First-principles data

Task: estimate the GGA-PBEsol result for CaCl2-type CaBr2 (Pnnm) (-1% uniaxial strain along [010]) (remark: doubtful).
Answer: directional harmonic mean hole mass ⟨1/mh*⟩⁻¹ 0.857 m_0

Q: What does HSE06@PBE give for Zn2SeTe (P2)?
A: The calculated VBM–CBM gap is 1.29 eV.
In experiments on ZnSe0.5Te0.5 (alloy, F-43m), the band gap is 2.12 eV.

Task: estimate the PBE+D3(BJ) result for In2TeSe (R3m).
Answer: formation energy from the elements -0.36 eV atom⁻¹

Task: estimate the GGA-PBE result for ScAlN2 (P3m1).
Answer: lowest optical phonon frequency at Γ (imaginary shown as negative) 202.9 cm⁻¹, direction-averaged optical dielectric constant 5.857, orientationally averaged refractive index in the long-wavelength limit 2.420 and birefringence (ne − no) -0.008

Q: What does rev-vdW-DF2 give for Ge2Si3C3Sn2 (P3m1)?
A: The electronic density of states near the Fermi level (within about 0.2 eV) is 0.151 states/eV per atom.

Q: What does HSE give for Zn2SSe (P-4m2) (+1.6% biaxial strain in the (110) plane)?
A: The calculated VBM–CBM gap is 2.51 eV.

Q: What does LDA give for bcc elemental chromium (at 9 GPa)?
A: The calculated VBM–CBM gap is 0.00 eV.
In experiments on Cr (Im-3m) at ambient pressure, the band gap is 0 eV (a metal, no gap).

Q: What does GGA-PBE give for TaCrCo2B2 (P-62m)?
A: The V/N is 10.1 Å3/atom.